Rh2Bi (space group Fm-3m), neutral Rh interstitial, 24-atom cell / DFT-PBEsol / electronic DOS in a window of about ±0.4 eV centered on the Fermi energy 0.521 states/eV per atom
Ba3Zn3P2TeO14 (space group P321) / PBE+D3 / V/N 15.0 Å³/atom [observed: volume = 14.28 Å³/atom (293 K, diffraction)]
orthorhombic Mo2WO9 (space group No. 65) / LDA+U / V/N 14.7 Å³/atom
tetragonal PdAs2 (space group No. 139), atomically thin sheet, 1 layer / rev-vdW-DF2 / workfunction 4.59 eV
monoclinic ordered Ba0.5Sr0.5TiO3 (space group No. 8) / revPBE (remark: doubtful: it includes the strain energy of another functional's geometry) / enthalpy of formation -2.89 eV/atom
rhombohedral HfZrCN (space group No. 160) / DFT-PBE / lattice parameter along the a axis 3.269 Å / c 16.05 Å
rhombohedral Ag5O6I (space group No. 167), neutral iodine on the silver site (6-fold site), 24-atom cell, from the pure elements / SevenNet-l3i5+D3(BJ) (machine-learned potential) / ΔEf 0.10 eV
orthorhombic AlTaO4 (space group No. 60) / DFT-PBEsol / V/N 10.0 Å³/atom [observed: volume = 10.06 Å³/atom (diffraction)]
monoclinic SnPtSe4 (space group No. 10) / PBE+D3(BJ) / avg. interlayer spacing 5.354 Å
monoclinic Y4HfTi2SnO14 (space group No. 12) / TPSS / formation energy referenced to the R-3m phases of Y4Ti3SnO14 and Y4Hf3SnO14 1.091 meV/atom
rhombohedral ordered Cd0.2Zn0.8S0.8Te0.2 (space group No. 160) / DFT-PBE / lowest optical-branch frequency at the BZ center (negative for an imaginary mode) 33.34 cm⁻¹
PdTiMoS6 (space group Cm), Se substituting for S (site 4 of 6), 1 in 18 / r2SCAN+D3(BJ) / substitution energy 0.27 eV
rhombohedral CdSiAs2(11-20) slab (space group No. 160), 4.1 Å film / MACE-MPA-0 (machine-learned potential) / surface energy per unit area 0.26 J/m^2
monoclinic HfSnSe4 (space group No. 10) / r2SCAN+rVV10 / electronic DOS in a window of about ±0.2 eV centered on the Fermi energy 0.162 states/eV per atom
monoclinic W2NbS4Se2 (space group No. 8), atomically thin sheet, 1 layer / optB88-vdW (remark: doubtful: it includes the strain energy of another functional's geometry) / cleaving energy 0.43 J/m^2
2H-WS2, atomically thin sheet, 5 layers / rev-vdW-DF2 / E_vac − E_CBM 4.28 eV [observed: WS2 (R3m): electron affinity = 3.62 eV (film, 1 layer, inverse photoemission with UPS)]
rhombohedral ordered InAs0.4Sb0.6 (space group No. 160) / PET-OMat-S (machine-learned potential) (remark: without LO-TO splitting) / highest optical phonon frequency at Γ 198 cm⁻¹
wurtzite InP (space group P63mc), (10-10) surface, 10.9 Å film / PET-OMat-S (machine-learned potential) / surface energy per unit area 0.51 J/m^2 [observed: InP (F-43m): surface energy = 0.86 J/m² (single crystal, (110) face, indentation bend fracture)]
triclinic AuH4CoO4 (space group No. 2) / r2SCAN+rVV10 / V/N 9.5 Å³/atom
tetragonal MnSi2(101) slab (space group No. 140), 3.6 Å film / DFT-r2SCAN (remark: doubtful) / workfunction 4.73 eV
TiO2-II (space group Pbcn) / DFT-PBE (remark: doubtful: it includes the strain energy of another functional's geometry) / enthalpy of formation -3.00 eV/atom [observed: TiO2 (P42/mnm): formation enthalpy = -943.9 kJ/mol, or -3.261 eV/atom (298 K, CODATA review of thermochemical data)]
monoclinic Al3B5N8 (space group No. 8) / DFT-PBEsol / lattice parameter along the a axis 9.681 Å / b-axis length 5.505 Å / c 4.831 Å
hexagonal ordered Mo0.5W0.5Te2 (space group No. 187), substitutional sulfur impurity at the tellurium site (next to 3 W), 1 in 16 / rVV10 / lattice parameter along the a axis 3.570 Å / c 14.23 Å / average distance from the dopant site to its 3 nearest neighbors 2.454 Å / per-atom volume change ΔV/V0 -1.644 %
monoclinic ordered In0.75Ga0.25Se (space group No. 8), atomically thin sheet, 1 layer / PBE+D3(BJ) (remark: doubtful) / ionization energy 6.00 eV
monoclinic In3GaSbN3 (space group No. 6) / DFT-PBEsol / volumetric mass density 6.845 g/cm³ / mean distance to the closest neighbouring atom 2.061 Å / lattice parameter along the a axis 5.645 Å / b-axis length 3.320 Å / c 7.808 Å / angle β between the conventional lattice vectors a and c 106.6 degrees
cubic MoIr3(111) slab (space group No. 221), 4.4 Å film / DFT-PBE (remark: doubtful: it includes the strain energy of another functional's geometry) / surface energy per unit area 2.36 J/m^2
orthorhombic TiTaGe2Si2 (space group No. 22) / DFT-r2SCAN / electronic DOS in a window of about ±0.2 eV centered on the Fermi energy 0.263 states/eV per atom
monoclinic ordered InAl2.5Ga0.5NAs3 (space group No. 8) / DFT-PBE / enthalpy of formation -0.36 eV/atom
α-Ta2C(10-10) slab (space group No. 164), 5.4 Å film / DFT-PBEsol / electronic DOS in a window of about ±0.2 eV centered on the Fermi energy 0.974 states/eV per atom
monoclinic HfSeS (space group No. 12) / LDA (VWN) / theoretical VBM–CBM gap 0.42 eV
orthorhombic ordered Sr0.5Ca0.5H2 (space group No. 31) / DFT-PBE / enthalpy of formation -0.53 eV/atom
monoclinic ordered Ge0.625Si0.375 (space group No. 8), substitutional aluminum impurity at the germanium site (site 3 of 5), 1 in 20 / DFT-PBE / theoretical gap between the highest occupied and lowest unoccupied levels 0.000 eV